DFT results

[HSE12s] TiAgIn, (11-20) slab, roughly 9 Å in thickness, outermost Ag sites occupied by Mg: calculated band gap = 0.0 eV
[mBEEF] In4Al4N2As5P in Cm, monoclinic: calculated band gap = 0.0 eV
[HISS] Ag5Al, (11-20) film, about 9 Å thick ({110} on the underlying cubic axes), with Cd for the outermost Ag: calculated band gap = 0.0 eV
[mBEEF] PdSe, (11-20) slab, roughly 11 Å in thickness, outermost Se sites occupied by Te: calculated band gap = 0.0 eV
[HSE06] Hf2ZnC in P63/mmc, (10-10) surface, 5.6 Å film: calculated band gap = 0.0 eV
[HSE06] CoCu2Al (11-20) in R3m, rhombohedral, film 6.5 angstroms in thickness: calculated band gap = 0.0 eV
[HSE06+D3(BJ)] CuAgCl8 in C2: calculated band gap = 0.0 eV
[HSE06] Ba2P in Fd-3m, cubic: calculated band gap = 0.0 eV
[rev-vdW-DF2] ordered In0.5Ga0.5P in P3m1, trigonal: calculated band gap = 0.5 eV; vs expt.: In0.5Ga0.5P (phase not stated): band gap = 1.83 eV (p-type)
[r²SCAN] MgCd2Zn2Se5 in R3m, rhombohedral: calculated band gap = 1.4 eV
[PBEsol] scheelite-type ScVO4 (101) in I4_1/a, tetragonal, film 13.2 angstroms in thickness: calculated band gap = 2.5 eV; vs expt.: bulk ScVO4 (I41/amd): optical gap = 3.49 eV (77 K, lowest band of the luminescence excitation spectrum)
[HSEsol] Hf2Mn3Ga (10-10) in P6_3/mmc, hexagonal, film 4.2 angstroms in thickness: calculated band gap = 0.0 eV
[HISS+SOC] LiZrRhSn in F-43m, cubic: calculated band gap = 1.8 eV
[MS2] CrFeSi (110) in F-43m, cubic, film 5.6 angstroms in thickness (remark: doubtful): calculated band gap = 0.0 eV
[HSE06] Pb5Se2Te3 in I4/mmm, (100) surface, 6.7 Å film: calculated band gap = 0.0 eV
[r²SCAN] Pd3Se (100) in Cmcm, orthorhombic, film 11.5 angstroms in thickness: calculated band gap = 0.0 eV